Computed values

We ran rigid-ion Morse (force field) on cubic SrSnO3 (Pm-3m) (under biaxial strain of +3% in the (111) plane) and found that its volume per atom is 14 A^3/atom. As measured, unstrained SrSnO3 (Pnma) has a volume of 13.07 Å³/atom (diffraction).

When Ag2CdSnTeS2Se (Cm) is calculated with HSE, the formation energy from the elements is -0.4 eV/atom.

When LiLaSe2 (R-3m) is calculated with HSE, the computed direct gap Eg,dir is 3.270 eV and the harmonic mean of the directional hole effective masses is 0.755 m_0.

We ran r²SCAN-L on NpBr3 (P63/m) (+2.4% biaxial strain in the (0001) plane, other dimensions held) and found that its magnetic moment is 1.0 μ_B/atom.

When Cs2SiF6 (Fm-3m) is calculated with r²SCAN, the static dielectric constant is 5.

When Ta6FeBi2 (P-62m) is calculated with GGA-PBEsol, the electronic density of states near the Fermi level (within about 0.2 eV) is 0.672 states/eV per atom.

We ran DSH on C7H6As2 (P2_1) (same cell size and shape as C7H6P2) and found that its computed direct gap Eg,dir is 3.600 eV.

We ran HSE on NbAu7 (Fm-3m) and found that its computed Eg is 0.0 eV.

We ran HSE06+D3(BJ) on C16H24B2P2 (P-1) (at 0.5 GPa) and found that its me* is 2.06 m_0.

When C12O12Ru4S4 (I-43m) (4.5 GPa) is calculated with HSE, the me* is 2.15 m_0.

We ran HSE on LiNCO (R-3) and found that its formation energy from the elements is -0.2 eV/atom.

We ran SOGGA on Tl2PbSe3 (P-1) (same cell size and shape as Tl2GeSe3) and found that its electronic density of states near the Fermi level (within about 0.4 eV) is 0.270 states/eV per atom.